In the lab, unstrained MoN (P63mc) shows a volume of 10.01 Å³/atom (diffraction). When NiAs-type molybdenum mononitride (+1.5% axial strain in the [1-100] direction) is calculated with GGA-PBE, the average volume per atom is 10 A^3/atom.